r²SCAN run on MnCu2GeTe4 (space group Fmm2, #42) finished: net magnetization = 0.62 μ_B/atom
HSE06 run on kyanite (Al2SiO5), Pb-on-Si substitution (site 2 of 2), 1 in 4 finished: lattice constant a = 5.625 Å, lattice constant b = 7.271 Å, c = 8.025 Å, average bond length at the dopant site (4 nearest neighbors) = 1.981 Å, relative change in volume per atom = 5.183 %
PET-OMAD-S (machine-learned potential) run on Mo2AsS2 (space group P21/m) finished: bulk modulus B = 105 GPa
PBEsol run on MnPbNa2Br6 (space group R3, #146), neutral Pb antisite on the Br site (site 2 of 2), 30-atom cell finished: total spin moment ms of the cell = 14 μB, largest on-site spin moment = 4.435 μB
r2SCAN0 run on BaH2O7Cl2 (space group C2/c, #15), P-on-O substitution (site 4 of 4), 1 in 14 finished: calculated largest gap near EF = 3.184 eV, calculated occupied-unoccupied gap = 3.184 eV, total spin moment ms of the cell = 1 μB, largest on-site spin moment = 0.387 μB
PBEsol run on Al5InP4Sb2 (space group P1, #1), Si-on-P substitution (site 2 of 4), 1 in 12 finished: substitution energy = 1.53 eV
HSE06 run on Cr8Ru (space group I4/mmm) (remark: doubtful: it includes the strain energy of another functional's geometry) finished: E_form = 0.96 eV per atom
SevenNet-l3i5 (machine-learned potential) run on Sn5GaFe10 (space group Immm, #71) (remark: doubtful: it relaxed to a cell whose proportions differ from the given one's by over 8%) finished: E_form = 0.04 eV per atom
r2SCAN+SOC run on (101) AgY4La surface (space group P4/mmm, #123), 10.4 Å film finished: electron work function = 2.99 eV
AM05 run on CaZn2AlSi (space group I-4m2), neutral Ca vacancy, 25-atom cell, from the pure elements (remark: doubtful: it includes the strain energy of another functional's geometry) finished: E_f = 2.90 eV
r2SCAN+SOC run on (010) Zn4Au2Mg3 surface (space group C2/m, #12), 8.5 Å film (remark: doubtful: it includes the strain energy of another functional's geometry) finished: surface energy σ = 1.05 J m-2
MEAM (force field) run on Ni3Co3Fe (space group R3m, #160) finished: polycrystalline shear modulus in the Voigt-Reuss-Hill approximation = 86.03 GPa, VRH Young's modulus = 227.5 GPa, C11 = 337.2 GPa, C12 = 147.7 GPa, C13 = 147.4 GPa, C33 = 358.9 GPa
HISS run on Sn3S4Se2 (space group R3), sheet, 3 layers (remark: doubtful) finished: ionisation energy = 6.80 eV
r²SCAN run on Al2SSe2 (space group I41md, #109), Sb-on-S substitution, 1 in 6 finished: substitution energy = 2.62 eV
r²SCAN run on BaCaCuO3 (space group C2/m), (100) surface, 6.2 Å film finished: mean nearest-neighbor separation = 2.142 Å, geometric slab thickness excluding atomic radii = 3.931 Å, minimum interatomic distance = 1.918 Å
MACE-MPA-0 (machine-learned potential) run on CdPb2S3 (space group Imm2, #44), P-on-S substitution (4-fold site), 1 in 15 finished: substitution energy = 1.60 eV
r²SCAN run on MnAuCs2Br6 (space group I4/mmm, #139), neutral Au antisite on the Cs site, 30-atom cell finished: total spin moment ms of the cell = 12 μB, largest on-site spin moment = 4.011 μB
optB88-vdW run on (100) Ga2ZnMgSr surface (space group I-4m2, #119), 4.4 Å film (remark: doubtful: it includes the strain energy of another functional's geometry) finished: surface energy σ = 1.01 J m-2
LDA run on VMoWSe6 (space group Cm, #8), nanosheet, 1 layer finished: net magnetization = 0.08 μ_B/atom
r²SCAN run on Zn4PdPt3Ca2 (space group P-4m2, #115), Au-on-Zn substitution (site 2 of 3), 1 in 16 finished: lattice constant a = 4.151 Å, c = 10.73 Å, average bond length at the dopant site (4 nearest neighbors) = 2.693 Å, relative change in volume per atom = 0.423 %
PBEsol run on ceria (cerium dioxide) (space group Fm-3m, #225), (111) surface, 15.6 Å film finished: ionisation energy = 6.33 eV [experiment: CeO2 (Fm-3m): ionisation energy 7.7 eV (film, (111) face, photoelectron spectroscopy)]
r²SCAN run on manganese silicon telluride (Mn3Si2Te6) (space group P-31c, #163), neutral Te antisite on the Si site, 44-atom cell (remark: not the ground state; doubtful: the moment doesn't fit the electron count, so bands are partly filled on this k-mesh) finished: calculated occupied-unoccupied gap = 0.000 eV
LAK run on ordered Al0.5Ga0.5SiO3 (space group P31m, #157) finished: E_form = -2.66 eV per atom
r²SCAN run on (001) AgPt2 surface (space group P21/m, #11), 8.3 Å film finished: electron work function = 4.60 eV
r²SCAN run on Ta2W2MoSi10 (space group Fmm2), neutral Mo-on-Ta antisite (site 1 of 2), 45-atom cell, from the pure elements finished: E_f = -0.20 eV
LDA run on RuZn2Si (space group P63/mmc), (10-10) surface, 10.3 Å film finished: electron work function = 4.63 eV
LDA run on lithium magnesium nitride (LiMgN) (space group F-43m, #216) finished: average volume per atom = 9.8 Å³/atom
LDA run on Al2Co3Si (space group P4/mmm, #123) finished: net magnetization = 0.16 μ_B/atom
PBEsol+DMFT run on Sn4Pd2Sb (space group R-3m, #166) finished: maximum long-time d-shell magnetic moment in the paramagnetic phase = 0.010 μB, largest instantaneous d-electron local moment = 0.701 μB, quasiparticle mass enhancement = 1.006
vdW-DF-C09 run on Ag5Al, (10-10) film, about 9 Å thick ({11-20} on the underlying hexagonal axes), with Li for the outermost Ag finished: electron work function = 2.43 eV
HISS run on (110) Al4V5 surface (space group I4/mmm, #139), 6.1 Å film (remark: doubtful: it includes the strain energy of another functional's geometry) finished: surface energy σ = 2.03 J m-2
WC run on AlGa2Pd2, (10-10)-oriented slab, about 11 Å thick (on the ordered crystal's own axes), with Tl for the outermost Ga finished: density of electronic states g(E) within roughly 0.2 eV on either side of the Fermi level = 0.408 states/eV per atom